Simulation summary

crystal & space group & system & functional & average volume per atom [Å^3/atom] & experiment \\
\hline
CaLu$_2$HfO$_6$ & R3 & - & r2SCAN & 13.4 & - \\
Mn$_3$Fe$_2$F$_{12}$ & R$\bar{3}$c & - & r2SCAN+U & 19.2 & - \\
KCoPt3O8 & R-3m & - & r2SCAN & 15.5 & - \\
TbNiH3 & Cmcm & - & PBE & 9.5 & - \\
LiErTe$_2$ & R$\bar{3}$m & - & r2SCAN+rVV10 & 27.9 & - \\
Cs$_4$Fe$_4$O$_7$F$_2$ & P321 & - & r2SCAN & 21.3 & - \\
quadruple perovskite CaCu$_3$Mn$_4$O$_{12}$ & - & - & r2SCAN & 9.3 & volume 9.49 Å³/atom (diffraction) \\
NHS$_2$F$_6$ & Imm2 & - & rev-vdW-DF2 & 15.6 & - \\
LiAlSi$_2$O$_6$ & C222 & - & r2SCAN & 13.0 & LiAlSi2O6 (C2/c): volume 9.73 Å³/atom (293 K, diffraction) \\
PrRuTcO6 & P312 & - & r2SCAN & 13.3 & - \\
Lu$_2$Bi$_2$Hf$_3$S$_{12}$ & C2/m & - & r2SCAN+rVV10 & 24.4 & - \\
CsTaB$_2$O$_6$ & Pmn2$_1$ & - & PBE & 15.1 & volume 14.41 Å³/atom (diffraction) \\
KBS$_2$ (potassium metathioborate) & I$\bar{4}$2d & - & HSEsol & 18.2 & KBS2 (R-3c): volume 24.41 Å³/atom (diffraction) \\
Ag$_5$Fe$_3$In$_2$S$_{10}$ & Pm & - & r2SCAN & 22.3 & - \\
LiMnVF6 & P-31c & - & PBE & 11.8 & LiMnVF6 (P42nm): volume 11.72 Å³/atom (293 K, diffraction) \\
K3Mn2Si2O8 & C2 & - & PBE & 16.4 & - \\
GdBO$_3$ (gadolinium orthoborate) & P2$_1$/m & - & r2SCAN+rVV10 & 11.4 & GdBO3 (P63/mmc): volume 12.60 Å³/atom (diffraction) \\
S$_8$O (cyclooctasulfur oxide) & Cmc2$_1$ & - & r2SCAN+D4 & 26.0 & S8O (Pca21): volume 23.66 Å³/atom (diffraction) \\
FeNi$_2$Ir & P4/mmm & - & PBE & 12.2 & - \\
AgReO$_4$ (silver(I) perrhenate) & I4$_1$/a & - & HSE06 & 14.9 & volume 14.18 Å³/atom (297 K, diffraction) \\
NaFePO$_4$ (sodium iron(II) phosphate) & Cmcm & - & r2SCAN+U & 11.1 & NaFePO4 (Pnma): volume 11.12 Å³/atom (diffraction) \\
HfSn$_2$O$_6$ & P4$_2$/mnm & - & r2SCAN & 12.3 & - \\
Rb$_2$NiVF$_6$ & Fm$\bar{3}$m & - & r2SCAN+U & 14.1 & - \\
CdInAlTe$_4$ & I$\bar{4}$ & - & HSEsol & 33.5 & - \\
Cs$_3$Fe$_3$O$_4$(SeO$_4$)$_2$ & C2 & - & PBE & 22.5 & - \\
Li$_2$FeSiO$_4$ (lithium iron orthosilicate) & I2$_1$2$_1$2$_1$ & - & r2SCAN+U & 10.9 & Li2FeSiO4 (Pmn21): volume 10.44 Å³/atom (diffraction) \\
Y$_2$NiAu & Amm2 & spin-paired calculation & r2SCAN & 22.1 & - \\
NbReSi & Pnma & - & PBE & 15.4 & - \\
ScAuSi & P$\bar{6}$m2 & - & PBE & 17.9 & volume 17.42 Å³/atom (diffraction) \\
Bi2O2S & Pnnm & - & r2SCAN+rVV10 & 17.6 & - \\
LaSeBr & Pnma & - & PBE & 28.2 & - \\
LuTiTaB6 & P6mm & no spin & r2SCAN & 9.4 & - \\